Computed values

tetragonal NaLiCrO4 in I-4, #82 by DFT (r2SCAN) -> calculated electronic band gap 3.1 eV
zincblende MgTe, -1.5% uniaxial strain along [111] by DFT (r2SCAN) -> photon energy at which the absorption coefficient reaches 10 μm⁻¹ 4.080 eV, reflectance at 589 nm 17.46 %, 589 nm refractive index 2.436, extinction coefficient k at 589 nm 0.000, 193 nm refractive index 2.249, extinction coefficient k at 193 nm 2.122
rhombohedral LaKSeTe in R3m, #160 by BLYP -> Debye temperature from elastic wave velocities 186.4 K
tetragonal Cu2NiSn in P4/mmm, #123 by DFT (r2SCAN) -> density of states within about 0.2 eV of the Fermi energy 0.416 states/eV per atom, mean Fermi velocity ⟨vF⟩ 7.477 10⁵ m/s
reidite (ZrSiO4), +1.5% biaxial strain in the (110) plane, other dimensions held by hybrid DFT (HSE06) (remark: doubtful) -> conduction-band effective mass 3.74 m_0
tetragonal ordered GeS0.25Se0.5Te0.25 in P4/mmm, #123 by hybrid DFT (HSE06) (remark: doubtful: it includes the strain energy of another functional's geometry) -> formation energy per atom -0.1 eV per atom
monoclinic MgGeO3 in P21/m, #11 by LC-ωPBE -> calculated electronic band gap 10.9 eV [expt.: MgGeO3 (Pbca): optical gap = 5.68 eV (polycrystal, 295 K, diffuse reflectance)]
hexagonal ScAl3C3 in P63/mmc, #194 by PET-OMat-S (machine-learned potential) -> formation energy per atom -0.4 eV per atom
triclinic C28H24N2O4S4 in P-1, #2, at 2 GPa by r2SCAN+D3(BJ) -> unit cell dimension a 4.519 angstrom, unit-cell edge length b 10.65 angstrom, lattice constant c 12.27 angstrom, mass per unit volume 1.713 g cm⁻³, mean nearest-neighbour distance 1.201 angstrom, smallest first-neighbour distance of hydrogen 1.078 angstrom
tetragonal Ti5WRu4 in P4/mmm, #123 by MS1 (remark: doubtful: it includes the strain energy of another functional's geometry) -> formation energy per atom -0.7 eV per atom
hexagonal Cr2N, +2% uniaxial strain along [1-100] by DFT (PBEsol) -> cell volume per atom 9 Å3/atom [expt.: unstrained Cr2N (P-31m): volume = 9.97 Å³/atom (diffraction)]
rhombohedral Pt2Ge3Se5 in R-3m, #166, at 3 GPa by hybrid DFT (HSE06) -> calculated electronic band gap 0.0 eV
Ca2RuAuO6 in R3 by MACE-MPA-0 (machine-learned potential) -> elastic stiffness constant C11 111.9 GPa, elastic stiffness constant C12 100.9 GPa, elastic stiffness constant C13 42.13 GPa, elastic stiffness constant C33 63.78 GPa, elastic stiffness constant C44 -0.60 GPa
trigonal SrY2S3 in P-3m1, #164, P-3m1 order with 17% unlike pairs by MACE-MPA-0 (machine-learned potential) -> cell volume per atom 23 Å3/atom
rhombohedral InAsS2 in R-3m, #166 by AM05 -> cell volume per atom 23 Å3/atom
orthorhombic ZrTa3Si2 in Fmm2, #42 by DFT (PBEsol) -> formation energy per atom -0.6 eV per atom